First-principles data

crystal & space group & case & functional & remark & result & lab value \\
\hline
LaHg3Al & I4mm & - & hybrid DFT (HSE06) & - & computed band gap 0.00 eV & - \\
HgBiP & P3m1 & - & DFT-PBEsol & - & elastic constant C33 50.05 GPa; elastic constant C44 17.92 GPa; Poisson's ratio (Hill average) 0.309; longitudinal speed of sound in a polycrystal 2.574 km/s; transverse speed of sound in a polycrystal 1.352 km/s; elastic Debye temperature 154.4 K & - \\
Ga3AlAs3Sb & R3m & strained +2.4% in shear between [0001] and [1-100] & DFT (LDA) & - & energy relative to the unstrained cell 1.496 meV/atom; shear stress 0.852 GPa & - \\
Ti3MoIr2 & Cmmm & -1% isotropic strain within the (001) plane & hybrid DFT (HSE06) & without LO-TO splitting & highest zone-center phonon 315 cm-1 & - \\
Ba2CaRuO6 & I4/m & - & PBEsol+SOC & not the ground state & density of states within about 0.4 eV of the Fermi level 0.417 states/eV per atom; largest spin moment on one atom 1.144 μB; largest orbital moment on one atom, in size 0.064 μB & - \\
YTiZr & P3m1 & - & SevenNet-l3i5 (machine-learned potential) & - & shear modulus (Hill average) 7.93 GPa; Young's modulus (Hill average) 22.93 GPa; elastic constant C11 89.89 GPa; elastic constant C12 62.48 GPa; elastic constant C13 59.78 GPa; elastic constant C33 94.76 GPa & - \\
Sr5MgO6 & C2/m & +1% isotropic strain within the (100) plane & MVS & - & computed band gap 4.03 eV & - \\
Ba2Rh2Si3Ge3 & C2 & - & DFT (r2SCAN) & - & volume 20.3 Å³/atom & - \\
YGaSi2O7 & C2 & - & DFT-PBEsol & - & bulk modulus 150 GPa & - \\
BeAu2I3Br & Cm & - & SevenNet-l3i5 (machine-learned potential) & - & shear modulus (Hill average) 3.54 GPa; Young's modulus (Hill average) 9.09 GPa; Poisson's ratio (Hill average) 0.285; longitudinal speed of sound in a polycrystal 1.465 km/s; transverse speed of sound in a polycrystal 0.803 km/s; elastic Debye temperature 79.77 K & - \\
In3GaAs3Sb & Pm & uniaxial strain ε = +1.5% along [001] & DFT-PBEsol & without LO-TO splitting & highest zone-center phonon 223 cm-1 & - \\
MgZr3Ir2NiAl2 & Amm2 & - & DFT (r2SCAN) & - & electron-phonon coupling constant λ 0.603; electrons' mean free path at 300 K 3.626 nm & - \\
Al4TeSe2S & Pm & - & r2SCAN+D3(BJ) & - & hole mass (harmonic mean over directions) 0.532 m_e & - \\
In2Al3N4Sb & Cm & - & DFT-PBEsol & without LO-TO splitting & highest zone-center phonon 692 cm-1 & - \\
CrCoGe & P63/mmc & - & DFT-PBEsol & - & volume 11.8 Å³/atom & volume 12.43 Å³/atom (300 K, diffraction) \\
Ti5Co & P4/mmm & - & revTPSS & - & density of states within about 0.2 eV of the Fermi level 1.199 states/eV per atom; spin polarisation near the Fermi level -0.48 %; largest spin moment on one atom 0.741 μB & - \\
Ta2VSi2 & P4/mbm & - & DFT-PBEsol & - & density of states within about 0.2 eV of the Fermi level 0.714 states/eV per atom; shear modulus (Hill average) 130.6 GPa; Young's modulus (Hill average) 326.6 GPa; elastic constant C11 374.7 GPa; elastic constant C12 129.7 GPa; elastic constant C13 157.7 GPa & - \\
Au2CdSnSeTe3 & Cm & - & LDA (VWN) & - & density of states within about 0.2 eV of the Fermi level 0.142 states/eV per atom & - \\
Ga5P4As & I-4m2 & - & DFT (LDA) & - & hole mass (harmonic mean over directions) 0.176 m_e; shear modulus (Hill average) 54.11 GPa; Young's modulus (Hill average) 134.3 GPa; elastic constant C11 168.2 GPa; elastic constant C12 30.35 GPa & - \\
BaBS3 & P1 & - & r2SCAN0 & - & computed band gap 3.37 eV & - \\
ScI3 & R-3 & +3% biaxial strain in the (0001) plane, other dimensions held & TASK & - & computed smallest direct gap 3.052 eV & - \\
Na2CdPbS2Se2 & Fmm2 & - & DFT-PBEsol & - & formation energy -0.58 eV/atom & - \\
In3GaPSb3 & Pm & - & SevenNet-l3i5 (machine-learned potential) & - & bulk modulus 41 GPa & - \\
InAlSb2 & Pmmn & - & HISS & doubtful: it relaxed to a cell whose proportions differ from the given one's by over 8%; without LO-TO splitting & highest zone-center phonon 227 cm-1 & - \\